MACE-MPA-0 (machine-learned potential) predicts that MgTeO in R3 (remark: without LO-TO splitting) has a highest Γ-point phonon frequency of 420 cm⁻¹.
PET-MAD-S 1.6 (machine-learned potential) predicts that orthorhombic In2Ga2Sr in Imm2 (remark: without LO-TO splitting) has a highest Γ-point phonon frequency of 201 cm⁻¹.
PET-OMat-S (machine-learned potential) gives monoclinic Ti2SiN4 in Cc (remark: doubtful: it relaxed to a cell whose proportions differ from the given one's by over 8%; without LO-TO splitting) a highest Γ-point phonon frequency of 814 cm⁻¹.
MACE-MPA-0 (machine-learned potential) predicts that orthorhombic MoWO4 in Cmmm (remark: doubtful: it relaxed to a cell whose proportions differ from the given one's by over 8%; without LO-TO splitting) has a highest Γ-point phonon frequency of 703 cm⁻¹.
PBE+U gives tetragonal HfGeO4 in P-4m2 (remark: without LO-TO splitting) a highest Γ-point phonon frequency of 699 cm⁻¹.
SevenNet-l3i5+D3(BJ) (machine-learned potential) gives tetragonal InSc4N5 in I4/mmm (remark: without LO-TO splitting) a highest Γ-point phonon frequency of 594 cm⁻¹.
MACE-MPA-0 (machine-learned potential) predicts that a free-standing 2D crystal of CdI2 (remark: without LO-TO splitting) has a highest Γ-point phonon frequency of 133 cm⁻¹.
PBE gives rock-salt ZnO in Fm-3m (+2% biaxial strain in the (111) plane, other dimensions held) (remark: without LO-TO splitting) a highest Γ-point phonon frequency of 170 cm⁻¹. In experiments on ZnO (P63mc), the highest zone-centre phonon is 552 cm⁻¹ (the silent B1 mode, at 10 K, by inelastic neutron scattering, on a single crystal).
PBEsol gives InGaN2 in P3m1 (-1% biaxial strain in the (0001) plane) (remark: without LO-TO splitting) a highest Γ-point phonon frequency of 656 cm⁻¹.
PBEsol gives Cu3TaAs2I2 in Cmm2 (at 1.5 GPa) (remark: without LO-TO splitting) a highest Γ-point phonon frequency of 275 cm⁻¹.
r²SCAN gives cubic AlAuSc in F-43m (remark: without LO-TO splitting) a highest Γ-point phonon frequency of 253 cm⁻¹.
SevenNet-0 (machine-learned potential) gives hexagonal ZnMgNF in P-6m2 (-3% (0001) biaxial strain, out-of-plane dimension fixed) (remark: without LO-TO splitting) a highest Γ-point phonon frequency of 479 cm⁻¹.